Formula & Symmetry & System & Functional & Remark & Theoretical electronic band gap [eV] & experiment \\
\hline
AuLaTe$_2$ & No. 58 & - & GGA-PBEsol & - & 1.11 & - \\
Cs2YbCl4 & I4/mmm & at 3 GPa & M06-HF & 4f levels left out & 11.12 & - \\
Ni$_3$Sc$_5$ & No. 123 & - & r²SCAN & - & 0.00 & - \\
magnesium orthostannate (Mg$_2$SnO$_4$) & No. 164 & - & r²SCAN+D3(BJ)-ATM & - & 2.71 & - \\
anticotunnite dilithium oxide & - & biaxially strained by -1.2% in the (001) plane & vdW-DF2 & - & 5.38 & unstrained Li2O (Fm-3m): band gap 8.0 eV (single crystal) \\
CaAgBi & F-43m & - & r²SCAN-L & - & 0.00 & - \\
Al$_3$InP$_3$N & No. 156 & - & GGA-PBEsol & - & 0.00 & - \\
orthorhombic tridymite (silicon(IV) oxide) & No. 20 & at 3 GPa & GGA-PBEsol & - & 5.75 & SiO2 (phase not stated) at ambient pressure: band gap 9.0 eV (indirect) \\
SnHfS$_2$Te$_2$ & No. 156 & +3% strain along the [11$\bar{2}$0] axis, no transverse cell relaxation & rVV10 & - & 0.00 & - \\
Cd$_3$PBrI$_2$ & No. 6 & lattice parameters set to Cd$_3$PClI$_2$ values & r²SCAN & - & 1.72 & - \\
NiZrB$_4$ & No. 65 & - & DFT-LDA & - & 0.00 & - \\
NiZrSi$_2$ & No. 129 & lattice parameters set to TiNiSi$_2$ values & HSE & - & 0.00 & - \\
wurtzite zinc telluride & - & - & revTPSS & - & 1.64 & ZnTe (P63mc): band gap 2.3 eV (nanostructure, micro-photoluminescence of single nanowires at room temperature) \\
SeP$_2$O$_6$F$_2$ & No. 147 & - & DD-r²SCANH & - & 6.70 & - \\
cubic barium zirconium oxide & - & uniaxial strain ∥ [001]: -1% & HSE & - & 4.63 & unstrained BaZrO3 (Pm-3m): band gap 5.02 eV (powder, diffuse reflectance) \\
BeTe & F-43m & +2.25% shear strain between [110] and [001] & r²SCAN0 & - & 3.47 & unstrained BeTe (zinc blende, F-43m): band gap 2.8 eV (300 K, indirect, optical reflection) \\